Calculated properties

TaTeSe, freestanding sheet / DFT-LDA / work function 5.35 eV
rutile-type ZrO₂ (P4₂/mnm, no. 136), -1.5% biaxial strain in the (001) plane / DFT (PBEsol) / strain normal to the (001) plane 1.034 %
cubic HfO₂ (Fm3̄m, no. 225) / DFT (PBE) / volume 11.0 Å³/atom; vs expt.: volume 11.15 Å³/atom (diffraction)
SnSi₅ (P3m1, no. 156), +1% biaxial strain in the (0001) plane / GW (G₀W₀@PBE) / calculated band gap 0.63 eV
Li5TaO5 (C2/m), +1.6% uniaxial strain along [100], other dimensions held / optB88-vdW (remark: doubtful) / hole mass (harmonic mean over directions) 1.911 m_e
W₂S₃Se, freestanding sheet, +3% uniaxial strain along a shortest lattice vector, other dimensions held / HSE06@PBE (remark: doubtful) / electron affinity 3.28 eV
Ag (R3̄m, no. 166), at 4 GPa / DFT (r2SCAN) / change in volume -3.437 %
zinc-blende GeC (F-43m) / DFT (PBEsol) / elastic constant C44 192.7 GPa / Poisson's ratio (Hill average) 0.178 / Vickers hardness (empirical estimate) 22.91 GPa / longitudinal speed of sound in a polycrystal 8.091 km/s / transverse speed of sound in a polycrystal 5.066 km/s / elastic Debye temperature 727.9 K
NaCl-type YAs / DFT (PBEsol) / bulk modulus 83 GPa
Cs₂CdSnBr₅Cl (Amm2, no. 38), at 6 GPa / HSE06@PBE / calculated smallest direct gap 1.764 eV
α-Sn (Fd3̄m, no. 227) / CHGNet 0.3.0 (machine-learned potential) (remark: without LO-TO splitting) / highest zone-center phonon frequency 137 cm-1; vs expt.: Sn (diamond cubic (alpha-Sn), Fd-3m): highest zone-centre phonon 198 cm⁻¹ (film, 300 K, Raman spectroscopy)
SrBi2O6 (P-31m), -1.5% uniaxial strain along [0001] / BLYP (remark: without LO-TO splitting) / highest zone-center phonon frequency 501 cm-1
corundum-type In₂O₃ / SevenNet-l3i5+D3(BJ) (machine-learned potential) / energy relative to the Ia-3 structure 18.11 meV/atom
BiTaS₂Se₂ (P3m1, no. 156), at 3 GPa / PBE+D3(BJ) / volume 21.0 Å³/atom
Ga₃PAs₂ (P3m1, no. 156) / DFT (PBE) / density 4.748 g/cm³ / mean distance to the nearest neighbour 2.433 Å / lattice constant a 4.006 Å / lattice constant c 9.815 Å / mean distance from the Ga site to its 4 nearest neighbours 2.454 Å
RuMnO4 (Cmmm) / PET-OMat-S (machine-learned potential) / volume 10.6 Å³/atom
Si2N2O (Cmc21), +2% biaxial strain in the (100) plane / CHGNet 0.3.0 (machine-learned potential) / volume 12.5 Å³/atom; vs expt.: unstrained Si2N2O (Cmc21): volume 11.70 Å³/atom (diffraction)
AuRuV₂O₇ (C2, no. 5) / optB88-vdW (remark: doubtful) / density of states within about 0.4 eV of the Fermi level 0.344 states/eV per atom / spin polarisation near the Fermi level -56.98 %
Cr3B4 (Immm), +4.5% biaxial strain in the (100) plane / MS2 / volume 8.3 Å³/atom; vs expt.: unstrained Cr3B4 (Immm): volume 8.20 Å³/atom (diffraction)
L12 TiPt₃ (Pm3̄m, no. 221), -2.4% biaxial strain in the (001) plane / DFT-LDA / density of states within about 0.2 eV of the Fermi level 0.416 states/eV per atom / mean Fermi velocity 2.776 10⁵ m/s
TaNbO₅ (Pmn2₁, no. 31) / DFT-LDA / lattice constant a 3.811 Å / lattice constant b 3.868 Å / lattice constant c 12.90 Å / density 6.179 g/cm³ / mean distance to the nearest neighbour 1.886 Å / shortest distance from Nb to its first shell of neighbours 1.813 Å
InGa3Al2P6 (P-4m2), -3% biaxial strain in the (110) plane, other dimensions held / DFT (PBEsol) / lowest optical phonon at the zone centre (negative if imaginary) 55.09 cm⁻¹
BaMnGe2 (I4/mmm) / DFT (PBE) / density of states within about 0.2 eV of the Fermi level 0.704 states/eV per atom / largest spin moment on one atom 2.484 μB
Ru₂Ni₂CuAl₅ (P2/m, no. 10), +2.4% uniaxial strain along [001] / DFT (PBEsol) (remark: doubtful) / mean transverse strain -0.687 %
LuIn2Bi2As (P-6m2) / PBE+D3(BJ) / density 6.886 g/cm³ / mean distance to the nearest neighbour 2.776 Å / lattice constant a 4.750 Å / lattice constant c 11.08 Å / mean distance from the Lu site to its 3 nearest neighbours 2.742 Å
Ir₅Sn₇ (I4mm, no. 107), +1.5% uniaxial strain along [001] / DFT (PBE) / volume 20.7 Å³/atom
Y₂CdS₄ thiospinel / DFT-LDA / calculated band gap 0.86 eV
Cu2GaInSe4 (I-4) / PET-OMat-S (machine-learned potential) / volume 24.0 Å³/atom
ZrGeO₄ (P4̄m2, no. 115) / LAK (remark: doubtful: it includes the strain energy of another functional's geometry) / formation energy -2.57 eV/atom
Na2PdC2 (P-3m1), -1.2% biaxial strain in the (0001) plane / DFT (PBEsol) (remark: doubtful) / static dielectric constant 12.2
SnGeSi₂O₈ (Cmm2, no. 35), -3% biaxial strain in the (001) plane, other dimensions held / rigid-ion Morse (force field) / energy relative to the unstrained cell 35.40 meV/atom / mean in-plane stress, positive in tension -21.76 GPa
ZnCdSn₄O₆ (Cm, no. 8) / PBEsol+D3 / calculated band gap 0.96 eV